DFT results

| Formula | Space group | System | Functional | Remark | Result | lab value |
|---|---|---|---|---|---|---|
| SrSc2F8 | C2/m | - | HSE06 | - | volume 11.7 Å³/atom | - |
| Ba2LaVO6 | Cmc21 | without spin polarization | r²SCAN | - | volume 18.4 Å³/atom | - |
| Cs2SnBr2Cl2 | I4/mmm | - | r2SCAN+rVV10 | - | formation energy -1.73 eV/atom | - |
| Ba2BiScO6 | Fm-3m | - | GGA-PBE | - | magnetic moment 0.00 μB/atom | - |
| cubic caesium silver iron chloride | - | - | r2SCAN+U+rVV10 | - | volume 26.5 Å³/atom | - |
| PaV2O6 | P-31m | - | r²SCAN | the magnetic order is undecided | largest atomic moment 1.14 μB; magnetisation 0.33 T; size of the spin polarisation at Fermi level 100 %; lead of parallel spins over the best other order 2.5 meV per magnetic atom | - |
| K4MnAsCl3 | P4/nmm | - | GGA-PBE | - | volume 30.1 Å³/atom | - |
| Fr2LiIr(CN)6 | Fm-3m | - | HSE06 | - | calculated least direct gap 6.89 eV | - |
| MgAuGa | P4/nmm | - | r²SCAN | - | volume 18.4 Å³/atom | MgAuGa (P-62m): volume 17.62 Å³/atom (296 K, diffraction) |
| Ca2Ru3Rh3B4 | P6/mmm | - | GGA-PBEsol | - | calculated band gap 0.00 eV | - |
| MgAuAs | P63mc | - | r²SCAN | - | density 8.40 g/cm³; energy above competing phases 103 meV/atom; cohesive energy 3.05 eV/atom; states at Fermi level 0.13 per eV per atom | - |
| AgFe5O8 | R-3m | - | r2SCAN+U | - | density 5.47 g/cm³; energy above competing phases 135 meV/atom | - |
| Cs2AlH3 | P-3m1 | - | HSEsol | - | calculated least direct gap 0.93 eV; density 3.16 g/cm³; energy above competing phases 43 meV/atom | - |
| CaNp2O6 | C2/c | - | r²SCAN | - | volume 13.0 Å³/atom | - |
| YHfTaO6 | Pc | - | r²SCAN | - | volume 12.0 Å³/atom | - |
| CuMnBr4 | P-42c | - | r2SCAN+rVV10 | the magnetic order is undecided | largest atomic moment 4.21 μB; magnetisation 0.27 T; lead of parallel spins over the best other order 2 meV per magnetic atom | - |
| Rb3TaS4 | I-43m | - | HSEsol | - | calculated band gap 3.52 eV | - |
| Al2V4O13 | C2 | - | GGA-PBE | - | calculated band gap 2.57 eV | - |
| CsGaB2O5 | C2 | - | r2SCAN+rVV10 | - | volume 15.7 Å³/atom | - |
| TlAgI2 | I4/mcm | - | r2SCAN+rVV10 | - | density 7.14 g/cm³; energy above competing phases -2 meV/atom; cohesive energy 2.62 eV/atom | - |
| CsAlS2 | P-43m | - | r²SCAN | - | volume 37.4 Å³/atom | - |
| NaCdSb | Pnma | - | HSEsol | - | volume 26.3 Å³/atom | - |
| Li2FeBr4 | Cmmm | - | r²SCAN | - | formation energy -1.30 eV/atom | - |
| YBS3 | Pna21 | - | r²SCAN | - | electronic permittivity by r2SCAN 6.20 | - |
| Au4Br3Cl | Cmm2 | - | DD-r2SCANH with spin-orbit coupling | - | excess of the least direct gap over the band gap by DD-r2SCANH 0.00 eV | - |
| Nb3Au2 | I4/mmm | (110) surface | r²SCAN | - | surface energy 1.80 J/m2 | - |
| Rb2FeO3 | Cmcm | - | r2SCAN+U | the magnetic order is undecided | largest atomic moment 3.14 μB; magnetisation 0.39 T; lead of parallel spins over the best other order -0.1 meV per magnetic atom | - |
| Ba3Zn2Ga4 | P-62m | - | r²SCAN | - | largest atomic moment 0.06 μB; magnetisation 0.01 T; size of the spin polarisation at Fermi level 29 %; lead of parallel spins over the best other order 6 meV per magnetic atom | - |
| NaH2P3O6F6 | C2/c | - | r2SCAN+rVV10 | - | volume 14.6 Å³/atom | - |
| NaLiCu2F6 | Pc | - | r²SCAN | - | largest atomic moment 0.75 μB; magnetisation 0.00 T; lead of parallel spins over the best other order -19.7 meV per magnetic atom | - |
| Cr2O(PO4) | C2/c | transition: Néel | r2SCAN+U fit to orders | - | mean-field Néel temperature by the fit to orders 399 K; Curie-Weiss temperature by the fit to orders -378 K; magnon bandwidth by the fit to orders 61 meV; magnon speed by the fit to orders 16.2 km/s | - |
| LuOsB4 | Pbam | - | r²SCAN | - | volume 9.9 Å³/atom | - |